Calculated properties

Experimentally, unstrained BN (hexagonal, AA' stacking, P63/mmc) has a highest zone-centre phonon of 1366 cm⁻¹ (Raman spectroscopy). With r2SCAN+rVV10, we obtain for BN in Fmm2 (+1.5% biaxial strain in the (010) plane) (remark: without LO-TO splitting) an ω_max(Γ) of 1282 cm⁻¹. With RPBE, we obtain for ReNbTe4 in #156 (P = 1.5 GPa) a DOS near E_F (about ±0.2 eV) of 0.688 states/eV per atom, an electron spin polarization in an energy window around E_F of 27.99 % and a largest local spin magnetic moment μ_spin of 0.848 μ_B. Calculations on MoFeSn in P63/mmc (-1% biaxial strain in the (0001) plane) with DFT (PBEsol) yield a net magnetization of 0.00 μ_B/atom. With DFT (PBEsol), we obtain for TlAlPAs in #160 a calculated band gap of 0.00 eV. Calculations on LiBSe2 in #156 (-1.5% equibiaxial strain in (0001)) with revPBE+D3(BJ) yield a frequency of the lowest Γ-point optical mode (negative values denote imaginary frequencies) of 56.86 cm⁻¹. Calculations on a 2D slab of vanadium(IV) sulfide (ε_biax = -1.2% in plane) with HSE06 hybrid DFT (remark: doubtful: this k-mesh is coarse for a metal) yield an E_vac − E_F of 5.27 eV. With RPBE, we obtain for PbAs2O6 in #162 a frequency of the lowest Γ-point optical mode (negative values denote imaginary frequencies) of 67.06 cm⁻¹. In the lab, unstrained TiO2 (I41/amd) shows a volume of 11.37 Å³/atom (298 K, diffraction). Calculations on anatase TiO2 in I41/amd (-3% biaxial strain in the (001) plane) with rigid-ion Morse (force field) yield a V/N of 11.3 Å³ per atom.